Calculated properties

According to r2SCAN, wurtzite-stannite Cu2CdGeS4 (space group Pmn21) has a unit-cell edge length a of 7.698 Å, a b of 6.537 Å and a lattice parameter c of 6.292 Å. Experimentally, it has a = 7.705 Å (powder X-ray diffraction, on the paper's own axes).
According to HSE06, a sheet of SnGeSe2 (space group P21/m) (1 layer) has an ionization energy of 4.9 eV.
According to PBEsol, the neutral phosphorus vacancy (site 3 of 3) in tetragonal Ca$_2$Cu$_6$P$_5$ (space group I4/mmm, No. 139) (26 atoms per supercell, pure elements as reference) has a defect formation enthalpy ΔH$_f$ of 1.7 eV.
At the LDA level, a (110) surface slab of YAuCuIn (≈10 Å thick, Au → Pt substitution at the outermost Au sites) shows a calculated E$_g$ of 0.0 eV.
According to PBEsol, the (11$\bar{2}$0) face of rhombohedral NiCuF$_6$ (space group R$\bar{3}$, No. 148) (9.7 Å thin film) has a density of states N(E) averaged over approximately E$_F$ ± 0.2 eV of 0.396 states/eV per atom, a degree of spin polarisation around E$_F$ of -80.13 % and a largest atomic spin magnetic moment of 1.799 Bohr magnetons.
At the r2SCAN level, the (11$\bar{2}$0) face of rhombohedral LaYGeSe (space group R3m, No. 160) (4.2 Å thin film) shows an E$_{vac}$ − E$_{CBM}$ of 2.9 eV.
At the r2SCAN level, HCuTlSO5 (space group P21/m) shows a largest atomic spin magnetic moment of 0.698 Bohr magnetons.
According to HSE06, Cd substituting for Ga (site 2 of 3) in Cu4Ga3AlO8 (space group P2/m) (1 in 6) has a calculated largest energy gap near the Fermi level of 1.647 eV, a calculated HOMO-LUMO energy gap ΔE$_{HL}$ of 0.000 eV, a net μ$_{spin}$ per cell of 1 Bohr magnetons and a largest atomic spin magnetic moment of 0.287 Bohr magnetons.
At the PBEsol level, phosphorus at the tellurium position (site 2 of 2) in monoclinic Cu$_2$CdSnSeTe$_3$ (space group Cm, No. 8) (8.33% P doping) shows a density of states N(E) averaged over approximately E$_F$ ± 0.4 eV of 0.276 states/eV per atom.
At the LDA level, the neutral selenium vacancy (next to 2 V) in orthorhombic CsVSe$_3$ (space group C222$_1$, No. 20) (40-atom host supercell) shows a calculated HOMO-LUMO energy gap ΔE$_{HL}$ of 0.000 eV.
According to HSE06+D3(BJ), antimony at the tellurium position (site 2 of 2) in rhombohedral Pt$_3$Se$_4$Te$_2$ (space group R3, No. 146) (site fraction 1/8) (remark: doubtful: it includes the strain energy of another functional's geometry) has a substitution energy of -0.3 eV.
According to PBEsol, the (100) face of tetragonal La$_3$CoBi (space group I4/mcm, No. 140) (14.9 Å thin film) has a density of states N(E) averaged over approximately E$_F$ ± 0.2 eV of 0.885 states/eV per atom.
According to MACE-MPA-0+D3(BJ) (machine-learned potential), rhombohedral SrSnS$_3$ (space group R$\bar{3}$, No. 148) has an elastic tensor component C$_{44}$ of 17.12 GPa, a Poisson's ratio (Voigt–Reuss–Hill average) of 0.357, a v$_L$ (polycrystal) of 4.474 km s⁻¹, a transverse elastic wave velocity in the polycrystal of 2.107 km s⁻¹ and a Debye temperature from elastic wave velocities of 240.2 K.
At the LDA level, a (001) film of TiCoGa2 (about 9 Å thick (on the ordered crystal's own axes), with In for the outermost Ga) shows a density of states N(E) averaged over approximately E$_F$ ± 0.2 eV of 0.516 states/eV per atom.
According to PBEsol, monoclinic Ru$_5$NiPt$_2$ (space group C2/m, No. 12) has a formation enthalpy of 0.1 eV atom⁻¹.
According to r2SCAN, a neutral Hf vacancy (site 1 of 3) in Hf5CuZn4 (space group P4/mmm) (40-atom cell) has a density of states N(E) averaged over approximately E$_F$ ± 0.4 eV of 0.762 states/eV per atom.